r2SCAN predicts that Hf2TiNbC4 (space group P2/m) has a cell volume per atom of 11.6 Å³ per atom.
r2SCAN predicts that La2MgCu3 (space group P-3m1) has a cell volume per atom of 21.7 Å³ per atom.
r2SCAN gives ThIr2Ge2 (space group P4/nmm) a cell volume per atom of 18.4 Å³ per atom.
r2SCAN gives ScRhAl (space group P-62m) a cell volume per atom of 17.0 Å³ per atom.
r2SCAN predicts that SrPdCu (space group P-6m2) has a cell volume per atom of 22.6 Å³ per atom.
r2SCAN+U gives Cs2Cu3TiF12 (space group P2_1/c) a cell volume per atom of 15.8 Å³ per atom.
r2SCAN gives SrC8 (space group P6/mmm) a cell volume per atom of 11.6 Å³ per atom.
r2SCAN predicts that La2ScPd4Si3 (space group P-4m2) has a cell volume per atom of 19.3 Å³ per atom.
r2SCAN predicts that Mn2P (space group Pnma) has a cell volume per atom of 12.0 Å³ per atom. As measured, Mn2P (P-62m) has a volume of 12.26 Å³/atom (diffraction).
r2SCAN gives KNaTeO3 (space group P-3) a cell volume per atom of 17.9 Å³ per atom.
r2SCAN gives YNi2Sb2 (space group P4/nmm) a cell volume per atom of 19.2 Å³ per atom.
r2SCAN gives LiEuW2O8 (space group P2/c) a cell volume per atom of 12.5 Å³ per atom.
r2SCAN gives Rh2PtIn (space group I4/mmm) a cell volume per atom of 15.5 Å³ per atom.
r2SCAN predicts that BaCeNi2As2 (space group P-3m1) has a cell volume per atom of 21.3 Å³ per atom.
r2SCAN predicts that La2PdCu3Al4 (space group P-4m2) has a cell volume per atom of 18.9 Å³ per atom.
r2SCAN gives Ti2Fe2RhPtAl2 (space group P-4m2) a cell volume per atom of 13.5 Å³ per atom.